DFT results

rock-salt PbSe (Fm-3m), on the r2SCAN+rVV10 structure
functional: mTASK
calculated smallest direct gap: 1.48 eV
experiment: smallest direct gap = 0.29 eV (rocksalt, 300 K)

FeSi-type ReSi
functional: PBE0
volume per atom: 13.4 Å³ per atom
experiment: volume = 13.61 Å³/atom (diffraction)

EuB6 (No. 221)
functional: PBE0
local spin moment on Eu: 6.88 μB

CuAu-I-type MnPt
functional: revPBE
remark: in its own antiferromagnetic order
magnetic moment per atom: 0.00 μ_B/atom

orthorhombic BaBr2 (Pnma), on the r2SCAN+rVV10 structure
functional: HSE06 with spin-orbit coupling
calculated bandgap: 5.16 eV

A15 Ti3Ir
functional: DFT (r2SCAN)
volume per atom: 15.7 Å³ per atom
experiment: volume = 15.71 Å³/atom (diffraction)

monoclinic EuPO4
functional: r²SCANh
isotropic shear modulus: 63.5 GPa
orientation-averaged Young's modulus: 164 GPa
orientation-averaged Poisson's ratio: 0.287
elastic stiffness constant C11: 261 GPa
elastic stiffness constant C12: 72.7 GPa
elastic stiffness constant C13: 80.8 GPa
experiment: shear modulus = 63 GPa (monazite), Young's modulus = 162 GPa (polycrystal)

double perovskite Sr2CaWO6 (No. 14)
functional: hybrid DFT (HSE06)
calculated bandgap: 4.69 eV
experiment: band gap = 3.51 eV (double perovskite, powder, optical gap quoted from earlier work)

Rb2TeI6 (Fm-3m)
functional: BEEF-vdW
lattice constant a: 12.024 Å

orthorhombic ZnSb
functional: r²SCAN+D3
isotropic shear modulus: 36.3 GPa
orientation-averaged Young's modulus: 90.4 GPa
orientation-averaged Poisson's ratio: 0.244
elastic stiffness constant C11: 106 GPa
elastic stiffness constant C12: 34.6 GPa
elastic stiffness constant C13: 35.0 GPa
experiment: shear modulus = 32.2 GPa (at 300 K, from ultrasonic elastic constants), Young's modulus = 80.6 GPa (single crystal, 300 K, Hill average of ultrasonic elastic constants), Poisson's ratio = 0.253 (single crystal, 300 K, Hill average of ultrasonic elastic constants)

orthorhombic Sb2Se3 (No. 62)
functional: DFT (LDA)
lattice constant a: 11.533 Å
b lattice parameter: 3.955 Å
lattice parameter c: 11.222 Å
experiment: a = 11.781, b = 3.977, c = 11.631 Å (powder X-ray diffraction, on the paper's own axes)

Sr3Cu2Sc2O5S2 (No. 139)
functional: LAK
formation enthalpy: -2.64 eV per atom

L12 PdCu3 (Pm-3m)
functional: DFT-PBEsol
formation enthalpy: -0.10 eV per atom

Ba4Ge3S9Cl2 (No. 173), on the r2SCAN+rVV10 structure
functional: CAM-B3LYP
calculated bandgap: 6.59 eV
experiment: band gap = 2.91 eV (hexagonal)

Tl4PbTe3 (No. 140)
functional: HSEsol
volume per atom: 31.5 Å³ per atom
experiment: volume = 31.96 Å³/atom (diffraction)

Na2In2SiS6 (No. 9), on the r2SCAN structure
functional: QSGW with the vertex
calculated smallest direct gap: 4.50 eV
experiment: band gap = 3.27 eV (monoclinic)